DFT results

PBE predicts that OII-HfO2 (at 4.5 GPa) has a theoretical smallest direct gap of 3.370 eV. In the lab, HfO2 (monoclinic, P21/c) at ambient pressure shows a smallest direct gap of 5.61 eV (powder, 300 K, diffuse reflectance). HSE06@PBE predicts that tetragonal GeO4Zr [I41/a, tetragonal] has a theoretical band gap of 6.0 eV. PBEsol predicts that hexagonal Ru3Si2Y [P6/mmm, hexagonal] (biaxial ε∥ = -1.5%, (10-10) plane) has a volume of 15 Å³/atom. LDA (VWN) gives trigonal AuCuSn2 [P-3m1, trigonal] a density of states within about 0.2 eV of the Fermi level of 0.324 states/eV per atom and a mean Fermi velocity of 11.26 10⁵ m/s. rigid-ion Morse (force field) predicts that tetragonal O4TiZr [P-4m2, tetragonal] (at 4 GPa) has a volume of 11 Å³/atom. PW91 predicts that orthorhombic NbScSi2 [Pmc21, orthorhombic] (biaxial ε∥ = -1.5%, (001) plane) has a density of states within about 0.2 eV of the Fermi level of 0.269 states/eV per atom. PBE predicts that orthorhombic CaFeZn [Pmc21, orthorhombic] has a largest spin moment on one atom of 2.480 μB. mBJ gives rutile (O2Ti) ([100]–[001] shear strain: +1.5%) a hole mass (harmonic mean over directions) of 2.561 m_e. Experimentally, unstrained O2Ti (anatase, I41/amd) has a hole mass of 0.8 m_e (298 K).